PET-OMat-S (machine-learned potential) gives ordered Ta₂.₇₅Nb₀.₂₅Cr (Pm-3m, #221) an atomic volume of 16.6 Å³ per atom.

DFT (r2SCAN) gives TiAu8 (I4/mmm) an atomic volume of 17.4 Å³ per atom.

SevenNet-l3i5+D3(BJ) (machine-learned potential) gives CaBiSe₂F (P4/nmm, #129) an atomic volume of 23.3 Å³ per atom.

DFT-PBEsol gives TiNb3Ni4 (I4mm) an atomic volume of 13.8 Å³ per atom.

DFT (r2SCAN) predicts that Ga2AsSb (Pmn21) has an atomic volume of 25.7 Å³ per atom.

DFT-PBEsol gives TiMo2NbC4 (C2/m) an atomic volume of 10.3 Å³ per atom.

MACE-MPA-0 (machine-learned potential) gives ZnO2 (Pa-3) an atomic volume of 10.3 Å³ per atom.

In experiments on InS (Pnnm), the volume is 23.29 Å³/atom (diffraction). DFT-PBEsol gives InS (I4/mcm, #140) an atomic volume of 24.2 Å³ per atom.

DFT (LDA) predicts that Ba₂MgS₂I₂ (I4/mmm, #139) has an atomic volume of 29.7 Å³ per atom.

rVV10 predicts that NbTi₂Te₅Se (Cm, #8) has an atomic volume of 27.9 Å³ per atom.

DFT (r2SCAN) gives ordered ScTe₀.₅Se₀.₅ (R-3m, #166) an atomic volume of 22.8 Å³ per atom.

Stillinger-Weber (force field) predicts that ordered CdS₀.₇₅Se₀.₂₅ (Cm, #8) has an atomic volume of 25.5 Å³ per atom.

DFT (r2SCAN) gives HfZrBi (Pnma) an atomic volume of 23.5 Å³ per atom.

MACE-MPA-0 (machine-learned potential) predicts that MoCoGa (F-43m, #216) has an atomic volume of 15.0 Å³ per atom.

PET-OMat-S (machine-learned potential) gives InMn₂Rh₃ (P4/mmm, #123) an atomic volume of 15.0 Å³ per atom.

DFT (r2SCAN) gives W₂MoVO₈ (Cmm2, #35) an atomic volume of 10.7 Å³ per atom.

DFT (r2SCAN) predicts that Mg₂Hg₄S₂Te₃Se (P1, #1) has an atomic volume of 30.2 Å³ per atom.

r2SCAN+rVV10 predicts that CsAcS2 (R-3m) has an atomic volume of 34.6 Å³ per atom.

DFT-PBEsol predicts that Sr₂Zn₄AlSn₃ (P-4m2, #115) has an atomic volume of 22.6 Å³ per atom.

hybrid DFT (HSE06) gives Rh₂CuAl₃ (P2/m, #10) an atomic volume of 13.2 Å³ per atom.

DFT (r2SCAN) gives Ca₆Sn₂O (P-3m1, #164) an atomic volume of 26.4 Å³ per atom.

DFT-PBEsol predicts that SnGeSi8 (Cm) has an atomic volume of 21.5 Å³ per atom.

rVV10 predicts that ordered HfTe₀.₅Se₂.₅ (Pm, #6) has an atomic volume of 25.2 Å³ per atom.

DFT-PBEsol predicts that BiGaO₃ (Cm, #8) has an atomic volume of 12.9 Å³ per atom.

DFT (r2SCAN) predicts that SrCaIrGaO6 (Cm) has an atomic volume of 11.7 Å³ per atom.

hybrid DFT (HSE06) gives ordered Si₀.₆₂₅Ge₀.₃₇₅N₂ (P-1, #2) an atomic volume of 7.6 Å³ per atom.

SevenNet-l3i5 (machine-learned potential) predicts that Mo₂VO₆ (P4₂/mnm, #136) (remark: doubtful: it relaxed to a cell whose proportions differ from the given one's by over 8%) has an atomic volume of 11.5 Å³ per atom.

PET-OMAD-S (machine-learned potential) predicts that Cu2HgSiS2Se2 (Fmm2) has an atomic volume of 20.3 Å³ per atom.

As measured, ZnSiO3 (C2/c) has a volume of 11.05 Å³/atom (diffraction). DFT (r2SCAN) predicts that ZnSiO3 (R3c) has an atomic volume of 8.4 Å³ per atom.

PET-OMAD-S (machine-learned potential) predicts that LaPtAl (Pnma, #62) has an atomic volume of 21.0 Å³ per atom.

DFT (r2SCAN) gives RhPt₂Al₄ (R-3m, #166) an atomic volume of 15.1 Å³ per atom.

DFT-PBEsol gives SrMn₂C₂ (I4/mmm, #139) (remark: doubtful: it relaxed to a cell whose proportions differ from the given one's by over 8%) an atomic volume of 13.1 Å³ per atom.